Simulation summary

Within PET-MAD-S 1.6+D3(BJ) (machine-learned potential), Ga4TeSe2S in R3m is found to have an elastic constant C44 of 9.40 GPa.

KCaI3 in P4/mbm was studied in PET-MAD-S 1.6 (machine-learned potential), where its elastic constant C44 equals 6.81 GPa, its Poisson's ratio (Hill average) equals 0.303, its longitudinal speed of sound in a polycrystal equals 2.806 km/s, its transverse speed of sound in a polycrystal equals 1.491 km/s and its elastic Debye temperature equals 141.0 K.

HgZn4S3Se2 in R3m was studied in MACE-MPA-0 (machine-learned potential), where its elastic constant C44 equals 19.70 GPa, its Poisson's ratio (Hill average) equals 0.319, its longitudinal speed of sound in a polycrystal equals 4.129 km/s, its transverse speed of sound in a polycrystal equals 2.127 km/s and its elastic Debye temperature equals 250.1 K.

Measurements on Au (Fm-3m) find a C44 of 43.6 GPa (single crystal, 298 K), a Poisson's ratio of 0.42 (fcc, as drawn), a longitudinal speed of sound of 3.24 km/s (approximate), a transverse speed of sound of 1.19 km/s (polycrystal) and a Debye temperature of 175 K (from electrical resistivity). Within DFT-PBE, Au in Fm-3m is found to have an elastic constant C44 of 27.48 GPa, a Poisson's ratio (Hill average) of 0.435, a longitudinal speed of sound in a polycrystal of 3.018 km/s, a transverse speed of sound in a polycrystal of 1.023 km/s and an elastic Debye temperature of 132.4 K.

Within MACE-MPA-0 (machine-learned potential), VNb2CN2 in P-6m2 is found to have an elastic constant C44 of 68.76 GPa, a Poisson's ratio (Hill average) of 0.338, a longitudinal speed of sound in a polycrystal of 7.609 km/s, a transverse speed of sound in a polycrystal of 3.768 km/s and an elastic Debye temperature of 575.9 K.

Within DFT-r2SCAN, Y2PN in P4/mmm is found to have an elastic constant C44 of 74.77 GPa, a Poisson's ratio (Hill average) of 0.198, a longitudinal speed of sound in a polycrystal of 6.789 km/s, a transverse speed of sound in a polycrystal of 4.166 km/s and an elastic Debye temperature of 512.8 K.

ScInGa2O6 in R3 was studied in MACE-MPA-0 (machine-learned potential), where its elastic constant C44 equals 63.47 GPa, its Poisson's ratio (Hill average) equals 0.307, its longitudinal speed of sound in a polycrystal equals 6.577 km/s, its transverse speed of sound in a polycrystal equals 3.468 km/s and its elastic Debye temperature equals 515.8 K.

Within MACE-MPA-0+D3(BJ) (machine-learned potential), LaSc2LuO6 in R3 is found to have an elastic constant C44 of 71.06 GPa.

In experiments on InAs (F-43m), the Poisson's ratio is 0.282 (isotropic average of measured elastic constants), the Knoop hardness is 4.22 GPa, the longitudinal speed of sound is 4.2 km/s and the transverse speed of sound is 2.35 km/s. In experiments on InAs (sphalerite, F-43m), the Debye temperature is 249 K (0 K). Within GFN1-xTB (tight binding), wurtzite InAs in P63mc is found to have an elastic constant C44 of 11.25 GPa, a Poisson's ratio (Hill average) of 0.373, a Vickers hardness (empirical estimate) of 2.213 GPa, a longitudinal speed of sound in a polycrystal of 3.599 km/s, a transverse speed of sound in a polycrystal of 1.617 km/s and an elastic Debye temperature of 178.6 K.

ordered CdSe0.2Te0.8 in R3m was studied in Stillinger-Weber (force field), where its elastic constant C44 equals 19.69 GPa.

Within MACE-MPA-0 (machine-learned potential), KScPBr in R3m is found to have an elastic constant C44 of 15.83 GPa, a Poisson's ratio (Hill average) of 0.285, a longitudinal speed of sound in a polycrystal of 4.568 km/s, a transverse speed of sound in a polycrystal of 2.506 km/s and an elastic Debye temperature of 275.6 K.

La2F3Br3 in P-6 was studied in PET-MAD-S 1.6 (machine-learned potential), where its elastic constant C44 equals 11.69 GPa.

PbAs2O6 in P-31m was studied in PET-OMat-S (machine-learned potential), where its elastic constant C44 equals 41.27 GPa, its Poisson's ratio (Hill average) equals 0.290, its longitudinal speed of sound in a polycrystal equals 5.471 km/s, its transverse speed of sound in a polycrystal equals 2.977 km/s and its elastic Debye temperature equals 417.8 K.

As measured, Fe (Im-3m) has a longitudinal speed of sound of 6.064 km/s (298 K). As measured, Fe (cubic) has a transverse speed of sound of 3.23 km/s (0 K). As measured, Fe (phase not stated) has a Debye temperature of 470 K (low temperature limit). As measured, Fe (α, bcc, Im-3m) has a Poisson's ratio of 0.28. Within DFT-PBE, Fe in Fm-3m (remark: doubtful) is found to have an elastic constant C44 of 250.8 GPa, a Poisson's ratio (Hill average) of 0.243, a longitudinal speed of sound in a polycrystal of 7.612 km/s, a transverse speed of sound in a polycrystal of 4.434 km/s and an elastic Debye temperature of 673.9 K.

Within SevenNet-0 (machine-learned potential), Mn4GaAlC2 in P-6m2 is found to have an elastic constant C44 of 52.88 GPa.

As measured, Te (P3121) has a C44 of 31.4 GPa (trigonal, adiabatic), a Poisson's ratio of 0.33 (hexagonal), a longitudinal speed of sound of 2610 m/s (hexagonal, 293 K), a transverse speed of sound of 1.41 km/s (polycrystal, 98% dense, ultrasonic pulse-echo) and a Debye temperature of 153 K (trigonal). Within SevenNet-l3i5 (machine-learned potential), trigonal Te in P3121 is found to have an elastic constant C44 of 14.54 GPa, a Poisson's ratio (Hill average) of 0.387, a longitudinal speed of sound in a polycrystal of 2.372 km/s, a transverse speed of sound in a polycrystal of 1.017 km/s and an elastic Debye temperature of 104.2 K.

TaAs in I41md was studied in DFT-PBEsol, where its elastic constant C44 equals 91.61 GPa.

HfWN2 in P-3m1 was studied in SevenNet-l3i5 (machine-learned potential), where its elastic constant C44 equals 76.15 GPa, its Poisson's ratio (Hill average) equals 0.363, its longitudinal speed of sound in a polycrystal equals 5.628 km/s, its transverse speed of sound in a polycrystal equals 2.613 km/s and its elastic Debye temperature equals 390.6 K.

Measurements on LaSe (Fm-3m) find a Debye temperature of 231 K (calorimetric, low-temperature specific heat). Within DFT-PBE, rock-salt LaSe in Fm-3m is found to have an elastic constant C44 of 12.81 GPa, a Poisson's ratio (Hill average) of 0.322, a longitudinal speed of sound in a polycrystal of 4.149 km/s, a transverse speed of sound in a polycrystal of 2.128 km/s and an elastic Debye temperature of 231.8 K.

Al7P2As5 in R3m was studied in PET-OMAD-S (machine-learned potential), where its elastic constant C44 equals 32.76 GPa, its Poisson's ratio (Hill average) equals 0.276, its Vickers hardness (empirical estimate) equals 5.678 GPa, its longitudinal speed of sound in a polycrystal equals 6.029 km/s, its transverse speed of sound in a polycrystal equals 3.352 km/s and its elastic Debye temperature equals 395.6 K.

Within GFN1-xTB (tight binding), Ga5AlAs6 in P3m1 is found to have an elastic constant C44 of 26.01 GPa, a Poisson's ratio (Hill average) of 0.261, a Vickers hardness (empirical estimate) of 4.007 GPa, a longitudinal speed of sound in a polycrystal of 4.123 km/s, a transverse speed of sound in a polycrystal of 2.345 km/s and an elastic Debye temperature of 270.3 K.

Within MACE-MPA-0 (machine-learned potential), SrNbO2Se in P4/mmm is found to have an elastic constant C44 of 14.84 GPa and a Poisson's ratio (Hill average) of 0.319.

Within DFT-PBEsol, ZnSc2O4 spinel is found to have an elastic constant C44 of 91.12 GPa, a Poisson's ratio (Hill average) of 0.295, a longitudinal speed of sound in a polycrystal of 7.724 km/s, a transverse speed of sound in a polycrystal of 4.166 km/s and an elastic Debye temperature of 609.3 K.

In3PAs2 in I-4m2 was studied in GFN1-xTB (tight binding), where its elastic constant C44 equals 21.50 GPa, its Poisson's ratio (Hill average) equals 0.366, its Vickers hardness (empirical estimate) equals 2.547 GPa, its longitudinal speed of sound in a polycrystal equals 3.887 km/s, its transverse speed of sound in a polycrystal equals 1.787 km/s and its elastic Debye temperature equals 198.6 K.